copper indium telluride (CuInTe2) in R3m, (0001)-plane biaxial strain: +1.6% by optB88-vdW => density of states within about 0.2 eV of the Fermi level 0.158 states/eV per atom, mean Fermi velocity 3.591 10⁵ m/s, energy relative to the unstrained cell 4.014 meV/atom, mean in-plane stress, positive in tension 1.304 GPa
copper (Cu) in Fm-3m by DFT (PBEsol) (remark: doubtful) => shear modulus (Hill average) 62.05 GPa, Young's modulus (Hill average) 166.5 GPa, elastic constant C11 217.0 GPa, elastic constant C12 153.7 GPa, elastic constant C44 97.19 GPa, Poisson's ratio (Hill average) 0.341; vs experiment: shear modulus = 46 GPa (298 K, annealed), Young's modulus = 120 GPa (293 K, soft), C11 = 168.3 GPa (fcc), C12 = 122.5 GPa (fcc), C44 = 75.4 GPa (fcc), Poisson's ratio = 0.343 (A1 (fcc))
Ce2GaSb4As in I4mm, (001)-plane biaxial strain: -2.4% by r2SCAN meta-GGA => density of states within about 0.2 eV of the Fermi level 0.974 states/eV per atom, energy relative to the unstrained cell 10.35 meV/atom, mean in-plane stress, positive in tension -2.734 GPa
sodium niobium oxide (NaNbO3) in Amm2 by r2SCAN meta-GGA => volume 12.8 Å³ per atom; vs experiment: NaNbO3 (Pbcm): volume = 11.88 Å³/atom (diffraction)
SbBN2 in Pmmn by DFT (PBE) => density of states within about 0.2 eV of the Fermi level 0.281 states/eV per atom
RuCo in R-3m by vdW-DF-cx (remark: not the ground state) => magnetic moment 0.19 μB per atom
InAl2As2Sb in Imm2 by DFT (PBEsol) => lattice constant a 4.201 Å, lattice constant b 12.67 Å, lattice constant c 5.940 Å, density 4.625 g/cm³, mean distance to the nearest neighbour 2.523 Å, shortest distance from As to its first shell of neighbours 2.463 Å
silicon carbide (SiC) in P3m1, ε_[0001] = +2%, uniaxial by EDIP (force field) => volume 10.5 Å³ per atom; vs experiment: unstrained SiC (R3m): volume = 10.36 Å³/atom (diffraction)
alpha′-CoFe, ε_[001] = +1.6%, uniaxial by MEAM (force field) => volume 11.7 Å³ per atom; vs experiment: unstrained CoFe (Pm-3m): volume = 11.66 Å³/atom (diffraction)
In4GaBP6 in Cm by DFT (PBEsol) => formation energy -0.10 eV per atom
Hg7S2Se5 in R3m by DFT (PBE) => formation energy -0.17 eV per atom
zirconium mononitride (ZrN) in P6_3/mmc, (11-20)-plane biaxial strain: -1.5% by WC => computed band gap 0.00 eV; vs experiment: unstrained ZrN (NaCl type, Fm-3m): band gap = 0 eV (a metal, no gap)
ordered In0.8Al0.2P0.8As0.2 in Imm2 by rev-vdW-DF2 => volume 25.8 Å³ per atom
GaAlN2 in P3m1 by DFT (PBEsol) => volume 10.9 Å³ per atom
MoSi2-type Hf2Cu by RPBE => density of states within about 0.2 eV of the Fermi level 0.492 states/eV per atom, mean Fermi velocity 4.025 10⁵ m/s
ferroelectric LN in R3c by PET-MAD-S 1.6 (machine-learned potential) (remark: without LO-TO splitting) => highest zone-center phonon 861 cm⁻¹; vs experiment: LiNbO3 (R-3): highest zone-centre phonon = 738 cm⁻¹ (powder, Raman scattering)
PdAuSn4Sb4 in C222, +1.2% uniaxial strain along [010] by DFT (PBE) (remark: doubtful) => density of states within about 0.2 eV of the Fermi level 0.508 states/eV per atom, energy relative to the unstrained cell 0.810 meV/atom
MgCd2ZnTe4 in Cm by DFT-LDA (remark: doubtful: it includes the strain energy of another functional's geometry) => formation energy -0.44 eV per atom
PdNi2Si3 in P4mm, ε_[100] = +2%, uniaxial by DFT-LDA => volume 12.1 Å³ per atom
gold dioxide (AuO2) in P4_2/mnm by rVV10 (remark: doubtful) => volume 12.4 Å³ per atom
TlInS3 in R3m by PBE+D3(BJ) => volume 22.3 Å³ per atom
cubic LAO in Pm-3m, (111)-plane biaxial strain: +3% by DFT (PBEsol) => electron effective mass 0.59 electron masses
MgS in P63mc by DFT (PBEsol) => density 2.076 g/cm³, mean distance to the nearest neighbour 2.445 Å, lattice constant a 4.009 Å, lattice constant c 12.96 Å, mean distance from the Mg site to its 4 nearest neighbours 2.447 Å; vs experiment: MgS (cubic, Fm-3m): density = 2.68 g/cm³ (theoretical density)
PtTe in P6_3/mmc by DFT (PBEsol) (remark: doubtful: it includes the strain energy of another functional's geometry) => formation energy -0.21 eV per atom